HgF₂ in P3̄m1, No. 164 by r²SCAN+rVV10 → formation energy -1.56 eV per atom [lab value: HgF2 (fluorite (C1), Fm-3m): formation enthalpy = -422.6 kJ/mol (298.15 K)]
anatase-type SnO2 in I41/amd by r²SCAN → formation energy -1.78 eV per atom [lab value: SnO2 (P42/mnm): formation enthalpy = -577.6 kJ/mol (298 K)]
Na₂Ba₂UO₂S₄ in P1̄, No. 2 by r²SCAN → formation energy -2.33 eV per atom
CsRhPb₄ in P4/nbm, No. 125 by GGA-PBE → formation energy -0.15 eV per atom
ThPd2Ge2 in I4/mmm by r²SCAN → formation energy -0.84 eV per atom
TmNiGe₃ in Cmmm, No. 65 by r²SCAN → formation energy -0.57 eV per atom
L21 Co₂FeGe by r²SCAN → formation energy -0.20 eV per atom [lab value: formation enthalpy = -46.39 kJ/mol (powder, 298 K, high-temperature direct synthesis calorimetry)]
CsBaSrPt in P3m1, No. 156 by r²SCAN+rVV10 → formation energy -0.44 eV per atom
Cu₂Al₃Ge in R3m, No. 160 by r²SCAN → formation energy -0.13 eV per atom
LaPt in Pm3̄m, No. 221 by r²SCAN+rVV10 → formation energy -1.11 eV per atom [lab value: LaPt (Cmcm): formation enthalpy = -199 kJ/mol (298 K, high temperature calorimetry)]
L12 Pt3In in Pm-3m by GGA-PBE → formation energy -0.35 eV per atom
Sr₄ZrTe₂O₁₂ in P1̄, No. 2 by r²SCAN → formation energy -2.54 eV per atom
Sr₂Ir₃Ge in R3̄m, No. 166 by r²SCAN → formation energy -0.41 eV per atom
Li2O in Fm-3m by r²SCAN → formation energy -1.97 eV per atom [lab value: formation enthalpy = -142.4 kcal/mol (fluorite type, 298 K)]
marcasite FeTe2 in Pnnm by r²SCAN+rVV10 → formation energy -0.10 eV per atom [lab value: formation enthalpy = -17.3 kcal/mol (ε, 298 K)]
InMo₃Se₃ in P6₃/m, No. 176 by r²SCAN+rVV10 → formation energy -0.50 eV per atom
Pt6Pb4P in P-6m2 by r²SCAN → formation energy -0.21 eV per atom
La₄O₄ICl₃ in P4mm, No. 99 by r²SCAN+rVV10 → formation energy -3.45 eV per atom
AcRh₃B₂ in P6/mmm, No. 191 by r²SCAN → formation energy -0.63 eV per atom
CuRhSnS₄ in Imma, No. 74 by r²SCAN → formation energy -0.59 eV per atom
CsAu₂Sn₂ in I4/mmm, No. 139 by r²SCAN → formation energy -0.24 eV per atom
Zr₃Ni₃CuSn₃ in P3m1, No. 156 by r²SCAN → formation energy -0.58 eV per atom
PbCl₂F₂ in I4/mmm, No. 139 by r²SCAN+rVV10 → formation energy -1.52 eV per atom
Zr₄Te₃ in C2/m, No. 12 by r²SCAN+rVV10 → formation energy -0.91 eV per atom